First-principles data

formula; symmetry; system; functional; remark; result; measured
C9H3Cl2NO2S; C2/c; -; HSE06+D3(BJ); doubtful; mh* (harmonic average over directions) 6.768 m₀; -
tetragonal YAg2In2; I4/mmm; -; v2-sregTM; -; D(E) averaged from about 0.2 eV below to about 0.2 eV above EF 0.495 states/eV per atom; -
HgI; I4/mmm; -; evGW@r2SCAN; -; calculated Eg^dir 3.497 eV; -
monoclinic C14H8O2; P21/c; P = 1.5 GPa; MS1; -; electron band mass 2.51 m₀; -
monoclinic InAuAs2; C2/m; -; r²SCAN; -; average volume per atom 22 A^3/atom; -
monoclinic C8H10N2O3; Cc; -; r2SCAN+D3(BJ); -; "cell parameter a 13.77 Å; unit-cell edge length c 8.032 Å; crystallographic density Dx 1.426 g/cm^3; mean distance to the closest neighbouring atom 1.136 Å; lattice parameter β (conventional cell) 116.7 degrees; smallest first-neighbour distance of nitrogen 1.028 Å"; a = 14.15, b = 9.285, c = 8.108 Å (single crystal, 223 K, single-crystal X-ray diffraction, on the paper's own axes)
V2Ni12Si7; P-3; on the lattice of Hf2Ni12Si7; GGA-PBEsol; -; "D(E) averaged from about 0.4 eV below to about 0.4 eV above EF 0.647 states/eV per atom; spin polarization P close to the Fermi level 7.47 %; largest atomic spin magnetic moment 1.729 μB"; -
Sb4N6Se; Pnnm; -; SevenNet-0 (machine-learned potential); without LO-TO splitting; maximum zone-center phonon frequency (no LO-TO splitting) 769 1/cm; -
tetragonal InAlB2P4; I-42m; -; LAK; -; mh* (harmonic average over directions) 0.309 m₀; -
tetragonal Pd12In3Sn; P4/mmm; -; SevenNet-l3i5 (machine-learned potential); -; "Hill-averaged shear modulus GH 43.94 GPa; VRH Young's modulus 119.7 GPa; elastic modulus C11 181.5 GPa; elastic modulus C12 126.3 GPa; elastic modulus C13 127.3 GPa; elastic modulus C33 182.8 GPa"; -
Nb4Co5Ni3; Pm; -; r²SCAN; -; "cell parameter a 4.709 Å; b lattice parameter 7.737 Å; unit-cell edge length c 4.729 Å; crystallographic density Dx 9.339 g/cm^3; mean distance to the closest neighbouring atom 2.481 Å; lattice parameter β (conventional cell) 119.6 degrees"; -
Zn3Y2O6; R3m; -; MACE-MPA-0 (machine-learned potential); without LO-TO splitting; maximum zone-center phonon frequency (no LO-TO splitting) 637 1/cm; -